First-principles data

Calculations on Al2Ga2P3As in Pm, no. 6 (+1.6% uniaxial strain along [100]) with GFN1-xTB (tight binding) yield a V/N of 22.3 Å³/atom.
Calculations on InAl3N4 in Pm with DFT (PBEsol) yield a V/N of 11.6 Å³/atom.
With DFT (PBEsol), we obtain for MgPbPAs in R3m, no. 160 (on the lattice of MgGePAs) a mean nearest-neighbor separation of 2.452 Å and a mean distance between the lead site and the 4 closest atoms of 2.573 Å.
With DFT (PBE), we obtain for 2H-SiC in P63mc (+0.75% biaxial strain in the (0001) plane) (remark: without LO-TO splitting) a highest Γ-point phonon frequency of 806 cm⁻¹. Experimentally, unstrained SiC (3-layer polytype, F-43m) has a highest zone-centre phonon of 795 cm⁻¹ (Raman).